Calculated properties

r2SCAN meta-GGA predicts that Sn2Ge3SiN8 (Cm) (-2.4% uniaxial strain along [001]) has a calculated smallest direct gap of 1.667 eV.

HSE06@PBE gives Na₂Se (disodium selenide) (No. 194) (on the lattice of Na2S) a calculated smallest direct gap of 2.351 eV.

DFT (PBE) gives MnNiAl (No. 194) a DOS near E_F (about ±0.2 eV) of 0.651 states/eV per atom, a spin polarization near the Fermi level of -43.46 % and a maximum local spin moment of 2.984 Bohr magnetons.

PET-MAD-S 1.6 (machine-learned potential) predicts that titanium(IV) oxide-II (No. 60) (-3% biaxial strain in the (010) plane) has an E_strain of 20.76 meV per atom and a half-trace of the in-plane stress tensor (compression negative) of -11.02 GPa.

DFT (PBEsol) predicts that HgZnS₂ (No. 156) has a density of 6.172 g/cm3, an average nearest-neighbor distance of 2.378 Å, a unit-cell edge length a of 3.948 Å, a length of lattice vector c of 6.578 Å and an average of the 4 shortest interatomic distances from the S site of 2.440 Å.

PET-OMAD-S (machine-learned potential) predicts that MgZn₃O₄ (No. 8) (-1.5% biaxial strain in the (100) plane) has a volume of 12 Å^3/atom.

DFT (PBEsol) predicts that BaZnAsF (No. 129) has a volume of 21 Å^3/atom.

PET-OMat-S (machine-learned potential) gives VN (P63/mmc) (-0.5% biaxial strain in the (0001) plane) a volume of 9 Å^3/atom. When unstrained VN (Fm-3m) is measured, the volume is 8.77 Å³/atom (diffraction).